compound & symmetry & system & theory & remark & average volume per atom [Å^3/atom] & observed \\
\hline
Al2Cu5 & I4/mmm & at 2.5 GPa & r2SCAN & - & 12.0 & - \\
Sn2H7N3O2 & P-1 & - & SevenNet-l3i5+D3(BJ) (machine-learned potential) & - & 11.1 & - \\
ordered In0.25Al0.75P0.25Sb0.75 & R3m & - & r2SCAN & - & 28.5 & - \\
Cu10Ag4PtNi & Pm & -1.5% uniaxial strain along [001] & r2SCAN & - & 13.1 & - \\
omega-Ti & - & - & PET-OMat-S (machine-learned potential) & - & 17.1 & Ti (P63/mmc): volume = 17.66 Å³/atom (diffraction) \\
Au4CrTa7 & I4mm & - & PET-OMat-S (machine-learned potential) & - & 17.5 & - \\
ordered CaIn1.5Ga0.5B2O7 & R3 & - & r2SCAN & - & 15.4 & - \\
NbAlPb2O6 & Fm-3m & - & SevenNet-l3i5 (machine-learned potential) & - & 12.5 & - \\
Co2RhCdC & P4/mmm & - & PBEsol & - & 11.7 & - \\
RuCu2 & P-3m1 & - & PBEsol & - & 12.3 & - \\
AlSrO3 & Pm-3m & - & LDA & - & 10.6 & - \\
ordered Cd0.8Zn0.2Se0.6S0.2Te0.2 & C2 & C2 order with 50% unlike pairs & PBEsol & doubtful: it relaxed to a cell whose proportions differ from the given one's by over 8% & 27.4 & - \\